{"compound": "InGa3S4Te2", "space_group": "P1", "method": "DFT-PBEsol", "volume [Å3/atom]": 26.1}
{"compound": "La2Ru2GeSi", "space_group": "P4mm", "method": "DFT-r2SCAN", "ρ_ab (phonon-limited, 300 K) [μΩ-cm]": 74.50, "300 K lattice-scattering resistivity along c [μΩ-cm]": 52.82, "dimensionless electron–phonon coupling λ_el-ph": 0.605, "conduction-electron mean free path at 300 K [nm]": 2.517}
{"compound": "NaMgBi", "space_group": "R-3m", "method": "DFT-HSE06", "calculated VBM–CBM gap [eV]": 0.74}
{"compound": "NaInSTe", "space_group": "Cc", "method": "r²SCAN+SOC", "volume [Å3/atom]": 31.8}
{"compound": "ZnSc2GeO6", "space_group": "P-3m1", "method": "MACE-MPA-0+D3(BJ) (machine-learned potential)", "min. optical phonon freq. at Γ (imag. as negative) [cm^-1]": -44.16}
{"compound": "Hf2TaInC", "space_group": "P4/mmm", "method": "DFT-PBEsol", "min. optical phonon freq. at Γ (imag. as negative) [cm^-1]": 87.55}
{"compound": "w-AlN", "system": "shear strain of +2.25% between the [0001] and [1-100] directions", "observed": "AlN (F-43m): highest zone-centre phonon 646 cm⁻¹ (film, infrared spectroscopic ellipsometry)", "method": "DFT-PBEsol", "remark": "without LO-TO splitting", "highest phonon wavenumber at q = 0 (without LO–TO splitting) [cm^-1]": 715}
{"compound": "Fe6GaGe", "space_group": "P4/mmm", "method": "DFT-PBEsol", "formation energy per atom [eV atom⁻¹]": -0.14}
{"compound": "shirokshinite (KNaMg2Si4O10F2)", "system": "-4.5% [100] uniaxial strain", "observed": "unstrained KNaMg2Si4O10F2 (C2/m): volume 12.02 Å³/atom (diffraction)", "method": "PET-MAD-S 1.6 (machine-learned potential)", "volume [Å3/atom]": 11.8}
{"compound": "Y2PdGa", "space_group": "P4/mmm", "method": "AM05", "remark": "doubtful: it includes the strain energy of another functional's geometry", "formation energy per atom [eV atom⁻¹]": -0.74}
{"compound": "CaPbScIn", "space_group": "F-43m", "method": "DFT-r2SCAN", "near-Fermi-level density of states (DOS, window half-width ≈ 0.2 eV) [states/eV per atom]": 0.664, "mean Fermi speed [10⁵ m/s]": 5.563}
{"compound": "Mg8SeSTe6", "space_group": "Pm", "system": "-2% uniaxial strain along [010]", "method": "PET-MAD-S 1.6+D3(BJ) (machine-learned potential)", "remark": "without LO-TO splitting", "highest phonon wavenumber at q = 0 (without LO–TO splitting) [cm^-1]": 331}
{"compound": "Rh2CuGa", "space_group": "Fm-3m", "method": "DFT-r2SCAN", "density [g/cm3]": 10.77, "average nearest-neighbor distance ⟨d_NN⟩ [Å]": 2.570, "lattice parameter along the a axis [Å]": 5.936, "average nearest-neighbor distance at the 8-coordinate Ga site [Å]": 2.570}
{"compound": "KNaSr2Br6", "space_group": "R3", "method": "DFT-PBEsol", "static relative permittivity": 6.1}
{"compound": "Sn2PtSe6", "space_group": "P-3m1", "method": "rVV10", "formation energy per atom [eV atom⁻¹]": -0.32}
{"compound": "MnCo2Sn", "space_group": "Fm-3m", "system": "+1.5% [110] uniaxial strain", "observed": "unstrained MnCo2Sn (Fm-3m): volume 13.57 Å³/atom (diffraction)", "method": "DFT-HSE06", "remark": "doubtful", "volume [Å3/atom]": 15.1}